Computed values

cubic CrSBr (chromium thiobromide) in No. 216, transition: Curie
functional: r2SCAN+rVV10 fit to orders
θ_CW (fit to energies of magnetic configurations): 215 K
magnon bandwidth from energy mapping: 56 meV
lab value: CrSBr (Pmmn): highest magnon energy 45 meV (roughly, by inelastic neutron scattering, on single crystals)

Tl2O in P-3m1
functional: r2SCAN, of the electrons alone, at long wavelengths
birefringence: 0.266
index of refraction: 3.437

tetragonal SrS2 (strontium disulfide) in No. 140, element: Sr
functional: r2SCAN, harmonic
lowest zone-center optical phonon frequency (r2SCAN, negative if imaginary): 87 cm^-1
frequency of the top phonon branch at Γ at the r2SCAN level, ignoring LO-TO splitting: 485 cm^-1
ω_min at cell-doubling q-points (r2SCAN, negative if imaginary): 64 cm^-1
r²SCAN minimum phonon frequency (negative if imaginary, otherwise set to 0): 0 cm^-1
maximum phonon frequency (r2SCAN): 485 cm^-1
⟨ω_ph⟩ (r2SCAN): 188 cm^-1
lab value: SrS2 (C2/c): highest zone-centre phonon 474 cm⁻¹ (nanostructure, Raman)

trigonal AgScSe2 in No. 164
functional: DD-r2SCANH with spin-orbit coupling
computed VBM–CBM gap: 1.33 eV

Al2Te3 in Cc
functional: r²SCAN
cell volume per atom: 32.5 Å3/atom

hexagonal KZn4SnAs2 in No. 187
functional: PBEsol
mass density: 5.30 g/cm3
D(E_F): 0.18 per eV per atom

Cs2WO4 in P-3m1
functional: HSE06
computed direct band gap: 6.18 eV

Li4Zn3O5 in C2
functional: HSE06
cell volume per atom: 10.1 Å3/atom

hexagonal TiWC2 in No. 194
functional: phonons alone in PBEsol, at 300 K
electronic mean free path ℓ at T = 300 K: 20.5 nm

monoclinic Na2CaB2O5 in No. 5
functional: r²SCAN
heat of formation: -2.49 eV/atom

monoclinic V2O5 (divanadium pentoxide) in No. 9
functional: G0W0 from r2SCAN
computed lowest direct G₀W₀ quasiparticle gap including SOC: 3.25 eV
computed E_g,dir − E_g (G0W0+SOC): 0.21 eV

trigonal Ti2BC in No. 164
functional: r²SCAN
heat of formation: -0.94 eV/atom

Na3SbS3 in P213
functional: r²SCAN
cell volume per atom: 23.2 Å3/atom

orthorhombic AlPS4 (aluminium thiophosphate) in No. 16
functional: optB86b-vdW
computed VBM–CBM gap: 2.41 eV

trigonal InSeBr (indium selenobromide) in No. 156
functional: r2SCAN+rVV10
computed smallest direct bandgap minus fundamental bandgap of an isolated layer: 0.00 eV
isolated-layer ionization energy IE (work function if metallic): 6.68 eV
work function difference ΔΦ between the two faces of a free-standing layer: 1.21 eV
computed E_g(monolayer) − E_g(bulk): 0.22 eV
areal magnetization of an isolated monolayer: 0 μB per nm²

Rh4Hg3Sn in Im-3m
functional: r²SCAN
cell volume per atom: 16.7 Å3/atom

monoclinic RbNb(PO4)2 in No. 15
functional: r²SCAN
computed direct band gap: 3.28 eV

SrCu2As4 in I4/mmm
functional: r²SCAN
cell volume per atom: 22.0 Å3/atom

tetragonal YPt5P in No. 123
functional: PBEsol
total magnetic moment per atom: 0.00 μ_B/atom

Ca4P2I in R-3m
functional: r²SCAN
total magnetic moment per atom: 0.00 μ_B/atom

VB2 in I41/amd
functional: r²SCAN
room-temperature resistivity: 12.6 micro-ohm cm
lab value: VB2 (P6/mmm): resistivity 22.7 μΩ cm (298 K, probably sintered sample)

CsCl-type common salt
functional: r2SCAN+rVV10
minimum optical vibrational frequency: 109 cm^-1
maximum phonon frequency ω_max at Γ (with NAC): 239 cm^-1
Na vibrational wavenumber (in phase with its own images): 128 cm^-1

orthorhombic ScTiRuB2 in No. 26
functional: r²SCAN
room-temperature resistivity: 19.2 micro-ohm cm

rhombohedral Cd2P2Se6 (cadmium phosphorus triselenide) in No. 148
functional: r2SCAN+rVV10
electron density-of-states effective mass: 0.28 m0
minimum directional electron effective mass: 0.16 m0
maximum directional electron effective mass: 0.90 m0
splitting between the lowest and next conduction bands at the conduction band minimum: 0.90 eV
hole density-of-states effective mass: 3.87 m0
effective hole mass m_h* along the direction of smallest mass: 0.62 m0

cubic PtZnSn in No. 216
functional: LDA
heat of formation: -0.45 eV/atom

α-dilanthanum trisulfide
functional: r2SCAN+rVV10
mass density: 4.98 g/cm3
formation energy with respect to competing phases: -77 meV/atom
cohesive energy per atom: 6.08 eV/atom
lab value: density 4.9 g/cm³ (α, pycnometry); La2S3 (phase not stated): cohesive energy 6.04 eV per atom (heats of formation)

hexagonal WMoSe4 in No. 187
functional: HSE06
computed direct band gap: 1.63 eV
lab value: WMoSe4 (alloy, P63/mmc): smallest direct gap 1.6 eV (80 K, reflectance)

Nd3Y(BO3)4 in Pm
functional: a learned potential, at 300 K with vibrations, on a structure that the potential relaxed and DFT didn't
finite-temperature volume V at 300 K (MLIP, vibrations included): 11.40 Å3/atom

monoclinic CsAlS2 in No. 15
functional: HSE06
computed direct band gap: 4.54 eV

trigonal ScBe2P2 in No. 164
functional: PBEsol
logarithmically averaged phonon energy ħω_log: 30.0 meV
twice the first moment of the Eliashberg function α²F(ω): 420 meV²

tetragonal Zn5Sb2Br4 in No. 82
functional: r2SCAN+rVV10
cell volume per atom: 27.9 Å3/atom

α-RhBi2
functional: r²SCAN
cell volume per atom: 24.8 Å3/atom
lab value: volume 24.14 Å³/atom (diffraction)